First-principles data

| formula | symmetry | case | experiment | method | atomic volume [Å3/atom] |
|---|---|---|---|---|---|
| ZrSi2 | Cmcm | - | volume 16.79 Å³/atom (diffraction) | r2SCAN+rVV10 | 17 |
| cubic SrMgIn₂ | Fm3̄m | - | - | SevenNet-0 (machine-learned potential) | 28 |
| Ba2LaSbO6 | Fm-3m | - | - | OFR2 | 16 |
| Zn2SnSiAs4 | I-42m | +0.8% biaxial strain in the (001) plane | - | HISS | 23 |
| AuSnAs | R3m | - | - | r²SCAN | 29 |
| orthorhombic TiAuZnSi | Pmmm | - | - | SG4 | 15 |
| monoclinic WOBr₂I₂ | C2/m | - | - | rVV10 | 29 |
| tetragonal YCo₂Ag | P4/mmm | - | - | GGA-PBEsol | 15 |